Calculated properties

Task: estimate the HISS+SOC result for the (010) surface of MgSbSe2I (C2/m) (8.1 Å film).
Answer: CBM depth below vacuum 3.88 eV

Q: What does LDA give for a (001)-oriented film of MnSnAgTe₃ (about 9 Å thick (on the ordered crystal's own axes), with Se for the outermost Te)?
A: The computed VBM–CBM gap is 0.00 eV.

Q: What does BEEF-vdW give for the neutral point defect Inᵢ in TiMnInS₃ (Cmcm) (36-atom cell, from the pure elements) (remark: not the ground state; doubtful: it includes the strain energy of another functional's geometry)?
A: The defect formation enthalpy ΔHf is 3.25 eV.

Task: estimate the Hartree-Fock result for the point defect Te_Cl (site 2 of 2) in ZrCs₂I₃Cl₃ (Fmm2) (16.7% Te).
Answer: net spin magnetization integrated over the cell 1 μ_B and largest on-site spin moment 0.649 μ_B

Q: What does PBEsol give for the neutral point defect V_Si (site 1 of 3) in AlPd₃La₂Si₄ (P4̄m2) (40-atom cell)?
A: The DOS within ~0.4 eV of EF is 0.382 states/eV per atom.

Q: What does r2SCAN give for the neutral point defect Zn_Mg (site 2 of 2) in ZnMgO₂ (Cmmm) (24-atom cell, from the pure elements)?
A: The defect formation enthalpy ΔHf is 2.91 eV.

Task: estimate the HSE06 result for the neutral point defect V_Se (next to 6 Zr) in TiZrCSe (P6̄m2) (32-atom cell, from the pure elements) (remark: doubtful: it includes the strain energy of another functional's geometry).
Answer: defect formation enthalpy ΔHf 3.79 eV

Q: What does r2SCAN give for Au₂GeBi₂ (P1̄)?
A: The B0 is 55 GPa.

Q: What does rVV10 give for HfSn2S3Se3 (R3)?
A: The enthalpy of formation is -0.70 eV/atom.

Q: What does HSE06 give for the (100) Al₂InZn₂ surface (I4/mmm) (4.0 Å film)?
A: The computed VBM–CBM gap is 0.00 eV.

Task: estimate the r2SCAN+SOC result for AuYSi (P6̄m2).
Answer: mean atomic volume 20.7 A^3/atom
In experiments on AuYSi (P63mc), the volume is 20.03 Å³/atom (diffraction).

Q: What does r2SCAN give for Te substituting for S (site 2 of 3) in Cu3AsS4 (Pmn21) (1 in 16)?
A: The cell parameter a is 7.434 Å, the unit cell dimension b is 6.454 Å, the unit-cell edge length c is 6.193 Å, the average bond length at the dopant site (4 nearest neighbors) is 2.524 Å and the per-atom volume change ΔV/V0 is 2.622 %.

Q: What does rVV10 give for the (0001) surface of Au2Sb (P63/mmc) (17.1 Å film)?
A: The DOS within ~0.2 eV of EF is 0.480 states/eV per atom.

Task: estimate the HSE06 result for the neutral point defect V_Ga (site 2 of 3) in Ga₂InP₃ (P2) (24-atom cell).
Answer: computed width of the largest electronic gap close to EF 1.469 eV

Task: estimate the PBEsol result for L10 CoNi (P4/mmm).
Answer: mean atomic volume 10.4 A^3/atom

Q: What does HSE06 give for the point defect Mo_Ta in wolframite-type scandium tantalate (1 in 4)?
A: The computed electronic gap between occupied and empty levels is 2.134 eV, the net spin magnetization integrated over the cell is 1 μ_B and the largest on-site spin moment is 0.461 μ_B.

Task: estimate the HSE06 result for a (101̄0)-oriented film of NiCoGe (about 11 Å thick (on the ordered crystal's own axes), with Ru for the outermost Co).
Answer: computed VBM–CBM gap 0.00 eV

Task: estimate the mBEEF result for Cl substituting for Te (next to 2 Mn and 1 Ti) in a sheet of Ti2MnTe6 (1 in 18).
Answer: DOS within ~0.4 eV of EF 0.317 states/eV per atom, spin polarisation near the Fermi level 43.62 %, net spin magnetization integrated over the cell 11.38 μ_B and largest on-site spin moment 3.966 μ_B

Q: What does AM05 give for the (001) NbScGe surface (P4/nmm) (22.1 Å film)?
A: The workfunction is 2.12 eV.

Q: What does HSE06+D3 give for a free-standing 2D crystal of GaIn₃Te₂Se₂ (Pm) (2 layers)?
A: The cleavage energy Ecl is 0.17 J m-2.

Q: What does r2SCAN give for the point defect Si_Ge (site 2 of 3) in calcium metagermanate wollastonite (1 in 6) (remark: doubtful: the cell isn't fully relaxed)?
A: The ΔE_sub is -3.75 eV.

Task: estimate the r2SCAN result for the (110) surface of Nb2Mo2CN3 (P2/m) (7.6 Å film).
Answer: computed VBM–CBM gap 0.00 eV

Q: What does r2SCAN+D3(BJ) give for AsOF (P2₁/c)?
A: The unit cell dimension b is 4.536 Å and the conventional unit cell angle β is 112.0 degrees.

Q: What does PBEsol+SOC give for the (112̄0) Pd₃Fe surface (R3̄m) (5.4 Å film)?
A: The computed VBM–CBM gap is 0.00 eV.
Measurements on bulk Pd3Fe (Pm-3m) find a band gap of 0 eV (a metal, no gap).